First-principles data

crystal  symmetry  case  theory  remark  result  expt.
Zr3PtPdNiAl3  P-62c  -  HSE  -  calculated energy band gap 0.00 eV  -
isoferroplatinum (FePt3)  -  under uniaxial strain of -0.8% in the [111] direction  mBEEF  not the ground state  atomic volume 14.1 Å3/atom  unstrained FePt3 (Pm-3m): volume 14.42 Å³/atom (diffraction)
Si-III  -  -  GFN1-xTB (tight binding)  -  atomic volume 20.2 Å3/atom  volume 18.26 Å³/atom (diffraction)
CdNi2  #62  -  MACE-MPA-0 (machine-learned potential)  -  compression modulus 120 GPa  -
VPt2S6  #148  magnetic moments reversed on every other (10-11) plane  rVV10  -  atomic volume 19.0 Å3/atom  -
MnCo7  #139  -  OFR2  -  magnetic moment per atom 1.93 μB per atom  -
In2GaAs3  #12  P = 3 GPa  GGA-PBEsol  -  density of electronic states g(E) within roughly 0.4 eV on either side of the Fermi level 0.315 states/eV per atom  -
CrAg3  #221  -  PET-OMat-S (machine-learned potential)  -  atomic volume 17.6 Å3/atom  -
BaSrIn4O8  Pm  at 12 GPa  r²SCAN  -  electron band mass 0.34 m0  -
LiBa2CuP2  #187  -  HSE  -  calculated min. direct gap 1.289 eV  -
ordered TiFeRhGa0.5Al0.5  #115  shear strain of +2.25% between the [100] and [001] directions  r²SCAN  -  elastic strain energy 2.716 meV per atom; τ 2.974 GPa  -
Cs3SF  Pm-3m  -  MS2  -  optical transition energy (median) 6.786 eV  -
zircon-type ZrSiO4  -  -1% isotropic strain within the (110) plane  HSEsol  -  calculated energy band gap 6.46 eV  unstrained ZrSiO4 (body-centred tetragonal, I41/amd): band gap 6.5 eV (approximate)
FePdNi6  #123  -  r²SCAN  -  polycrystalline longitudinal sound velocity 5.896 km s⁻¹; transverse elastic wave velocity in the polycrystal 3.109 km s⁻¹; Debye temperature derived from elastic moduli 461.1 K  -
CuAlSSe  #1  P1-type order, 58% pairs of dissimilar atoms  M05  -  calculated energy band gap 3.75 eV  -
CsScHgF6  #149  -  SevenNet-0 (machine-learned potential)  without LO-TO splitting  highest-frequency Γ mode without LO–TO splitting 439 1/cm  -